First-principles data

When the neutral O interstitial ($\mathrm{O_{i}}$) in In$_3$N$_2$P (No. 9) (simulation box of 36 atoms) is calculated with rMS-RPBEl, the calculated energy gap between occupied and unoccupied states is 0.000 eV.
We ran r2SCAN on the (100) facet of SrMgPt$_2$Sn (No. 119) (6.5-Å-thick slab) and found that its average nearest-neighbor distance is 2.748 angstrom, its film thickness measured between the outermost atomic centers is 4.468 angstrom and its shortest interatomic distance d$_{min}$ is 2.600 angstrom.
When the (100) facet of Rb$_4$IrO$_4$ (No. 87) (4.1-Å-thick slab) is calculated with HSE06 (remark: not the ground state), the calculated E$_g$ is 1.00 eV.
We ran r2SCAN on a Ge-for-Ga substitution ($\mathrm{Ge_{Ga}}$) in TiNbGaAl (No. 47) (1 of 8 replaced) and found that its unit-cell parameter a is 3.904 angstrom, its b lattice parameter is 4.011 angstrom, its cell parameter along the c axis is 4.084 angstrom, its average bond length at the dopant site (12 nearest neighbors) is 2.829 angstrom and its change in cell volume per atom is -0.100 %.
When a 2D form of TlCuSe (No. 129) (2-layer stack) is calculated with HSE06, the calculated E$_g$ is 0.79 eV. Measurements on TlCuSe (P4/nmm) find a band gap of 0.56 eV (polycrystal, doped, Arrhenius fit of Hall carrier density).
We ran PBEsol on the (001) facet of FeIr$_2$ (No. 12) (12.1-Å-thick slab) (remark: not the ground state) and found that its vacuum work function is 5.35 eV.
When CaAgTeI (No. 12) is calculated with r²SCAN+D3(BJ), the m$_e$* is 0.31 mₑ.
When the neutral O interstitial ($\mathrm{O_{i}}$) in InGaNAs (No. 8) (32-atom supercell, elemental reference states) is calculated with BEEF-vdW (remark: doubtful: it includes the strain energy of another functional's geometry), the formation enthalpy is -1.35 eV.
We ran r2SCAN on a neutral Mo-on-Co antisite defect ($\mathrm{Mo_{Co}}$) (next to 10 Co and 2 Mo) in MoCo$_8$ (No. 139) (simulation box of 27 atoms) and found that its average outward displacement of the defect's nearest neighbors is 0.041 angstrom and its maximum host-atom displacement Δr$_{max}$ is 0.068 angstrom.
We ran r2SCAN on the (110) facet of Ti$_3$Cu$_2$ (No. 139) (4.3-Å-thick slab) and found that its mean density of states in a window of roughly ±0.2 eV centred on E$_F$ is 0.854 states/eV per atom.
We ran r2SCAN on Ca2AgAl7 (P-4m2) and found that its unit-cell parameter a is 4.261 angstrom and its cell parameter along the c axis is 11.42 angstrom.
We ran r²SCAN+D3(BJ) on Sc$_4$AgAuHgAl (No. 12) (remark: doubtful: it includes the strain energy of another functional's geometry) and found that its ΔH$_f$ is -0.55 eV atom⁻¹.